Calculated properties

With PBEsol, we obtain for a fluorine-on-oxygen substitution (site 4 of 5) in triclinic Li<sub>2</sub>UMo<sub>2</sub>O<sub>10</sub> [P-1] (with 10% fluorine) a unit-cell parameter a of 5.585 angstrom, a unit-cell parameter b of 5.674 angstrom, a c-axis lattice parameter of 8.227 angstrom, an average nearest-neighbor distance at the doped site of 1.956 angstrom and an atomic volume change ΔΩ/Ω<sub>0</sub> of -1.736 %.
With rVV10, we obtain for monoclinic NiS<sub>6</sub>F<sub>2</sub> [C2/m] (remark: not the ground state) a lowest Γ-point phonon frequency excluding acoustic modes (imaginary reported as negative) of 33.68 cm⁻¹.
Calculations on orthorhombic MgHg<sub>4</sub>S<sub>3</sub>Se<sub>2</sub> [F222] with HSE06 yield a mass density of 6.703 g cm⁻³, an average nearest-neighbour interatomic distance of 2.573 angstrom and a mean nearest-neighbour (NN) distance of mercury for a coordination number of 4 of 2.597 angstrom.
With r2SCAN+SOC, we obtain for a neutral Zr vacancy (next to 3 C and 3 N) in Hf2Zr3C2N3 [Cm] (30-atom cell, from the pure elements) (remark: doubtful: it includes the strain energy of another functional's geometry) an E<sub>f</sub> of 5.4 eV.
With HLE17, we obtain for monoclinic NbWMo (1 0 0) [C2/m] (7.8 Å thick film) an average DOS within approximately ±0.2 eV of the Fermi level of 0.937 states/eV per atom.
Calculations on a neutral ruthenium-on-iridium antisite (14-fold site) in tetragonal RuIr<sub>2</sub>NiAl<sub>4</sub> [P4mm] (32-atom simulation cell, with respect to the elemental phases) with TM (remark: doubtful: it includes the strain energy of another functional's geometry) yield an E<sub>f</sub> of 0.2 eV.
With r2SCAN+SOC, we obtain for Ti4InSiC2(11-20) [P-6m2] (7.7 Å thin film) a work function φ of 3.4 eV.
Calculations on tetragonal LaNb<sub>2</sub>Al<sub>4</sub> [I4/mmm] with HSE06 (remark: doubtful: it includes the strain energy of another functional's geometry) yield a formation energy per atom of -0.4 eV atom⁻¹.
With HSE06, we obtain for tetragonal VIr<sub>2</sub>Zn [P4/mmm] an average DOS within approximately ±0.4 eV of the Fermi level of 0.506 states/eV per atom.
With PBEsol+SOC, we obtain for a cadmium-on-aluminum substitution (site 2 of 4) in trigonal ScIn<sub>3</sub>Al<sub>4</sub>N<sub>8</sub> [P3m1] (with 8.33% cadmium) (remark: doubtful) a total spin moment per cell of 0.365 μ_B, a highest spin magnetic moment among all atomic sites of 0.051 μ_B and a largest single-atom μ<sub>orb</sub> (magnitude) of 0.001 μ_B.
With r2SCAN, we obtain for the neutral calcium self-interstitial in tetragonal Ca<sub>8</sub>BiSb<sub>5</sub> [I-4] (supercell of 28 atoms) an average DOS within approximately ±0.4 eV of the Fermi level of 0.424 states/eV per atom.
With optPBE-vdW, we obtain for rhombohedral Mg<sub>2</sub>Pd<sub>3</sub>Sn<sub>2</sub> (11-20) [R3m] (6.7 Å thick film) (remark: doubtful: it includes the strain energy of another functional's geometry) a surface energy per unit area of 1.0 J/m^2.
With r2SCAN, we obtain for a (100)-cut slab of CsRbCaCl<sub>4</sub> (around 8 angstroms thick, outermost calcium swapped out for strontium) a valence band maximum below the vacuum level of 6.4 eV.
As measured, Cu3V2O8 (P-1) has a band gap of 2.18 eV (powder, diffuse reflectance). With optPBE-vdW, we obtain for α-Cu<sub>3</sub>V<sub>2</sub>O<sub>8</sub> [P-1] (remark: doubtful: the moment doesn't fit the electron count, so bands are partly filled on this k-mesh) a calculated largest spacing between adjacent energy levels near the Fermi level of 0.950 eV and a calculated highest occupied to lowest unoccupied eigenvalue gap of 0.000 eV.
Calculations on a cobalt-on-nickel substitution (site 4 of 4) in monoclinic TiMoNi<sub>4</sub>Si<sub>9</sub> [Cm] (1 of 12 replaced) with PBEsol yield an average DOS within approximately ±0.4 eV of the Fermi level of 0.407 states/eV per atom.
With PBEsol, we obtain for LiNbOsSn [F-43m] a c<sub>44</sub> of 105.0 GPa, a ν (Hill average) of 0.306, a longitudinal acoustic velocity (polycrystalline average) of 5.141 km/s, a v<sub>t</sub> (polycrystal) of 2.718 km/s and a θ<sub>D</sub> from elastic constants of 362.0 K.
With PBEsol, we obtain for monoclinic LaSeO<sub>3</sub>F (0 1 0) [P2<sub>1</sub>/m] (3.7 Å thick film) a surface energy per unit area of 0.4 J/m^2.
Calculations on Al6B2N2AsP5 [P1] with PBEsol (remark: doubtful: it relaxed to a cell whose proportions differ from the given one's by over 8%) yield a formation energy per atom of -0.4 eV atom⁻¹.
Calculations on Cr3Si-type Nb<sub>3</sub>Al with HSE06 yield an average DOS within approximately ±0.4 eV of the Fermi level of 1.010 states/eV per atom.
Calculations on Ti3AlO [Cmcm] with MS-B86bl yield an average DOS within approximately ±0.2 eV of the Fermi level of 0.560 states/eV per atom.
Calculations on orthorhombic Zr<sub>3</sub>B<sub>4</sub> [Immm] with SevenNet-0 (machine-learned potential) yield a lowest Γ-point phonon frequency excluding acoustic modes (imaginary reported as negative) of 119.2 cm⁻¹.
Calculations on the (010) surface of Bi3InS6 [P21/m] (8.0 Å film) with HSE06 yield an EA of 4.0 eV.
With OFR2, we obtain for tetragonal Ta<sub>8</sub>Mo [I4/mmm] an average DOS within approximately ±0.4 eV of the Fermi level of 1.242 states/eV per atom.
In the lab, PuP (Fm-3m) shows an ordered moment of 0.71 μB (for Pu). Calculations on PuP [Fm-3m] with BEEF-vdW yield an average DOS within approximately ±0.4 eV of the Fermi level of 2.581 states/eV per atom, a spin polarisation near the Fermi level of 98.28 % and a highest spin magnetic moment among all atomic sites of 4.981 μ_B.